| Crystal | Symmetry | Functional | Computed bandgap [eV] | lab value |
|---|---|---|---|---|
| RbCdBO3 | P213 | r2SCAN+rVV10 | 2.25 | - |
| Hf1 Na1 S2 | P6$_{3}$/mmc | DFT (r2SCAN) | 0.00 | - |
| Y2OS2 | Pnma | DFT (r2SCAN) | 2.59 | - |
| Be1 F2 | Cm | hybrid DFT (HSE06) | 10.32 | - |
| anatase-type SnO$_{2}$ | I4$_{1}$/amd | hybrid DFT (HSE06) | 3.48 | SnO2 (P42/mnm): band gap 3.6 eV (n-type) |
| Cu2 Hf1 Rb2 Se4 | P4$_{2}$/mcm | hybrid DFT (HSE06) | 2.81 | - |
| As1 B1 | R3m | hybrid DFT (HSE06) | 1.84 | As1 B1 (cubic (zinc blende), F-43m): band gap 1.82 eV (single crystal, 300 K, UV-visible absorption) |
| Al5 C1 Rb1 Se6 | F$\bar{4}$3m | r2SCAN+rVV10 | 1.22 | - |
| Hf2 O5 Sn1 | Pca2$_{1}$ | hybrid DFT (HSE06) | 3.07 | - |
| ordered Ba$_{1.5}$Sr$_{0.5}$InTaO$_{6}$ | Pn$\bar{3}$m | hybrid DFT (HSE06) | 5.93 | - |
| As1 Cs3 Se4 | Pnma | HSE06+D3 | 2.55 | - |
| RaZn7Sc16O32 | Cm | r2SCANh | 4.80 | - |
| Y2Ru2O7 | Fd-3m | DFT (r2SCAN) | 0.13 | - |
| HgTiO3 | R3c | hybrid DFT (HSE06) | 2.86 | - |
| In1 Li1 Mg2 Te4 | Pmn2$_{1}$ | hybrid DFT (HSE06) | 2.62 | - |
| Mg4 O7 Zn3 | P6$_{3}$ | hybrid DFT (HSE06) | 4.00 | - |